Computed values

formula  symmetry  system  theory  remark  result  experimental value
Ni₂Al₃In₃  P2/m  -  PET-OMat-S (machine-learned potential)  -  G_VRH 20.16 GPa; Young's modulus (Voigt–Reuss–Hill average) 54.75 GPa; maximum zone-centre phonon frequency ω_max of the modelled cell 258.7 cm⁻¹  -
CsRbClI  R3m  (11-20) surface, 10.2 Å film  hybrid DFT (HSE06)  -  calculated lowest direct band-gap energy E_dir 4.465 eV  -
In₅Ga₃N₈  P4̄  -  MACE-MPA-0 (machine-learned potential)  -  elastic constant C44 85.05 GPa; Poisson's ratio from the Hill-averaged bulk and shear moduli 0.300; empirically estimated Vickers hardness 8.886 GPa; vL (polycrystal) 5.633 km s⁻¹; transverse wave speed cT in a polycrystalline solid 3.010 km s⁻¹; Debye temperature ΘD from the average sound velocity 412.3 K  -
NiCu2  Immm  (010) surface, 8.8 Å film  PET-OMat-S (machine-learned potential)  -  γ_surf 1.9 J m-2  -
Cu₂HgSiSe₄  I4̄  silicon-site germanium (Ge_Si), 1 of 4 replaced  DFT (PBE)  -  substitution energy E_sub 0.3 eV  -
Ga₄AlP₅  Imm2  (100) face, slab thickness = 7.8 Å  HSE06@PBE  doubtful: the k-points may have missed a band edge, or a crossing of bands  calculated Eg 2.0 eV  -
ZrOs  Pm3̄m  (110) face, slab thickness = 9.3 Å  DFT (PBE)  -  γ_surf 2.3 J m-2  -
monoclinic LaTaO4  P21/c  (001) surface, 3.8 Å film  SevenNet-0 (machine-learned potential)  -  γ_surf 0.7 J m-2  -
CoNb₃S₆  P6₃22  -  DFT (PBEsol)  -  ρ 5.510 g/cc; average nearest-neighbor distance ⟨dNN⟩ 2.330 Å; unit cell dimension a 5.683 Å; c lattice constant 11.42 Å; mean nearest-neighbour (NN) distance of niobium for a coordination number of 6 2.461 Å  density 5.14 g/cm³ (X-ray), a = 5.741, c = 11.866 Å (single crystal, 1.5 K, single-crystal neutron diffraction)
rutile titanium dioxide  P4₂/mnm  (100) face, slab thickness = 9.3 Å  MACE-MPA-0 (machine-learned potential)  -  γ_surf 0.6 J m-2  TiO2 (rutile, P42/mnm): mean surface energy 2.2 J/m² (calorimetry)
Mo (molybdenum)  Im3̄m  (111) face, slab thickness = 10.0 Å  DFT (PBE)  -  γ_surf 3.0 J m-2  Mo (bcc, Im-3m): mean surface energy 2.2 J/m²
Bi₂Te₂Se  R3̄m  selenium-site antimony (Sb_Se), 14.3% Sb-doped, at a (0001) biaxial strain of -1% (ordered structure's axes)  PBE+D3(BJ)  -  unit cell dimension a 4.255 Å; average distance from the dopant site to its 6 nearest neighbors 3.112 Å; change in cell volume per atom 0.035 %  -